Computed values

We ran r2SCAN meta-GGA on Ni9AlSn2 (space group I4/mmm) (I4/mmm order with 56% unlike pairs) and found that its electronic DOS in a window of about ±0.4 eV centered on the Fermi energy is 0.693 states/eV per atom, its degree of spin polarisation around E_F is -30.34 % and its maximum site-projected spin moment is 0.234 Bohr magnetons. We ran DFT (PBEsol) on Nb2V2O7 (space group C2/m) (lattice parameters set to V2Ti2O7 values) and found that its electronic DOS in a window of about ±0.4 eV centered on the Fermi energy is 0.497 states/eV per atom, its degree of spin polarisation around E_F is 50.07 % and its maximum site-projected spin moment is 1.833 Bohr magnetons. We ran DFT (PBEsol) on NiPtFeMn (space group Pmmm) (at 1.5 GPa) and found that its electronic DOS in a window of about ±0.4 eV centered on the Fermi energy is 0.903 states/eV per atom and its maximum site-projected spin moment is 2.989 Bohr magnetons. We ran DFT (PBEsol) on Sb2AsTe (space group C2/m) and found that its electronic DOS in a window of about ±0.4 eV centered on the Fermi energy is 0.558 states/eV per atom. When Ni3MgLi2H9 (space group P-3m1) is calculated with TM, the electronic DOS in a window of about ±0.4 eV centered on the Fermi energy is 0.141 states/eV per atom. When ordered Hf0.5Ti0.5Sn2Al3 (space group I-42m) (lattice parameters set to HfTiGa4Al6 values) is calculated with r2SCAN+D3(BJ)-ATM, the electronic DOS in a window of about ±0.4 eV centered on the Fermi energy is 0.350 states/eV per atom. When AlMo4W2Ti (space group R3m) (ordered, space group R3m, 75% unlike pairs) is calculated with DFT (PBEsol), the electronic DOS in a window of about ±0.4 eV centered on the Fermi energy is 0.820 states/eV per atom and the ΔE relative to the R-3m ordered structure (100% unlike pairs) is 6.010 meV/atom. When AuAgCo4Zr6 (space group I4/mmm) (+0.5% [001] uniaxial strain) is calculated with DFT (PBEsol), the electronic DOS in a window of about ±0.4 eV centered on the Fermi energy is 1.112 states/eV per atom, the E_strain is 0.079 meV/atom and the tension-positive uniaxial stress is 0.358 GPa. We ran r2SCAN meta-GGA on CoHfGe (space group Pnma) and found that its electronic DOS in a window of about ±0.4 eV centered on the Fermi energy is 0.654 states/eV per atom. We ran r2SCAN meta-GGA on Mo3Al2C (space group P4132) (-1.5% biaxial strain in the (110) plane) and found that its electronic DOS in a window of about ±0.4 eV centered on the Fermi energy is 0.610 states/eV per atom, its E_strain is 8.004 meV/atom and its mean biaxial stress (tension positive) is -6.580 GPa. When Ni3PdRh3Fe7 (space group P4mm) is calculated with r2SCAN meta-GGA (remark: doubtful: it relaxed to a cell whose proportions differ from the given one's by over 8%), the electronic DOS in a window of about ±0.4 eV centered on the Fermi energy is 0.833 states/eV per atom, the degree of spin polarisation around E_F is -65.34 % and the maximum site-projected spin moment is 3.355 Bohr magnetons. When Pb4PdCa (space group Cmcm) (lattice parameters set to CaPdIn4 values) is calculated with DFT (PBEsol), the electronic DOS in a window of about ±0.4 eV centered on the Fermi energy is 0.412 states/eV per atom. We ran HSE06+D3(BJ) on C8H6N2O2Te4 (space group P-1) and found that its electronic DOS in a window of about ±0.4 eV centered on the Fermi energy is 0.068 states/eV per atom. We ran vdW-DF2 on Bi2PtPdO8 (space group P2/m) (+1% biaxial strain parallel to (100)) and found that its electronic DOS in a window of about ±0.4 eV centered on the Fermi energy is 0.411 states/eV per atom. We ran PBEsol+SOC on HoPo (space group I4/mmm) and found that its electronic DOS in a window of about ±0.4 eV centered on the Fermi energy is 2.459 states/eV per atom, its maximum site-projected spin moment is 3.196 Bohr magnetons and its largest magnitude of the atomic orbital moment μ_L is 4.023 Bohr magnetons. We ran SOGGA11 on SnMgCu2S3Se (space group Cc) (remark: doubtful: the average over energy may be far from the value at the Fermi level itself, and can even change the other way) and found that its electronic DOS in a window of about ±0.4 eV centered on the Fermi energy is 0.265 states/eV per atom. When TaZrHfO6 (space group Cmmm) is calculated with AM05, the electronic DOS in a window of about ±0.4 eV centered on the Fermi energy is 0.514 states/eV per atom. We ran TM on YGe3 (space group I4/mmm) and found that its electronic DOS in a window of about ±0.4 eV centered on the Fermi energy is 0.422 states/eV per atom. We ran TASK on PbSi5 (space group Fmm2) and found that its electronic DOS in a window of about ±0.4 eV centered on the Fermi energy is 0.063 states/eV per atom. We ran HSE06 hybrid DFT on ordered Hf0.5Ti0.5Zn2Al3 (space group I-42m) and found that its electronic DOS in a window of about ±0.4 eV centered on the Fermi energy is 0.345 states/eV per atom. We ran rev-vdW-DF2 on Nb3TiSSe7 (space group P3m1) and found that its electronic DOS in a window of about ±0.4 eV centered on the Fermi energy is 0.512 states/eV per atom. We ran DFT (PBEsol) on RuFeZrSr3O9 (space group P3m1) and found that its electronic DOS in a window of about ±0.4 eV centered on the Fermi energy is 0.280 states/eV per atom, its degree of spin polarisation around E_F is -36.09 % and its maximum site-projected spin moment is 1.418 Bohr magnetons. We ran SOGGA11 on CaRuNi3O8 (space group R-3m) and found that its electronic DOS in a window of about ±0.4 eV centered on the Fermi energy is 0.580 states/eV per atom, its degree of spin polarisation around E_F is 23.50 % and its maximum site-projected spin moment is 1.310 Bohr magnetons. When Hf3TiBi2As2 (space group P-3m1) (P-3m1 order with 50% unlike pairs) is calculated with vdW-DF-cx, the electronic DOS in a window of about ±0.4 eV centered on the Fermi energy is 0.378 states/eV per atom. We ran DFT (PBEsol) on NbTaCuSb3 (space group I2_12_12_1) and found that its electronic DOS in a window of about ±0.4 eV centered on the Fermi energy is 0.546 states/eV per atom. When NbVN2 (space group P-6m2) is calculated with MS2, the electronic DOS in a window of about ±0.4 eV centered on the Fermi energy is 0.184 states/eV per atom. When CrTa11 (space group Cmmm) (at 12 GPa) is calculated with mBEEF, the electronic DOS in a window of about ±0.4 eV centered on the Fermi energy is 1.192 states/eV per atom. We ran r2SCAN meta-GGA on Ge10SiC (space group Cm) (at 1 GPa) and found that its electronic DOS in a window of about ±0.4 eV centered on the Fermi energy is 0.079 states/eV per atom. When Lu2LaO4 (space group Cmcm) is calculated with r2SCAN meta-GGA, the electronic DOS in a window of about ±0.4 eV centered on the Fermi energy is 0.205 states/eV per atom, the Voigt–Reuss–Hill shear modulus is 80.14 GPa, the Young's modulus (Voigt–Reuss–Hill average) is 205.4 GPa, the Hill-averaged Poisson ratio is 0.282, the longitudinal sound velocity v_l (polycrystalline) is 5.325 km s⁻¹ and the transverse elastic wave velocity in the polycrystal is 2.935 km s⁻¹. We ran r2SCAN meta-GGA on Ge8SiC7 (space group P3m1) (+0.8% biaxial strain parallel to (0001)) and found that its electronic DOS in a window of about ±0.4 eV centered on the Fermi energy is 0.226 states/eV per atom. Experimentally, MnPt (P4/mmm) has an ordered moment of 4.3 μB (powder, for Mn, 295 K, neutron diffraction). We ran DFT (PBEsol) on CuAu-I-type MnPt (remark: doubtful: the run may have ended in a false, metastable or unconverged electronic or spin state) and found that its electronic DOS in a window of about ±0.4 eV centered on the Fermi energy is 0.650 states/eV per atom and its maximum site-projected spin moment is 3.351 Bohr magnetons. We ran DFT (PBEsol) on AlFeHf2 (space group P4/mmm) (FM configuration) (remark: doubtful) and found that its electronic DOS in a window of about ±0.4 eV centered on the Fermi energy is 0.646 states/eV per atom.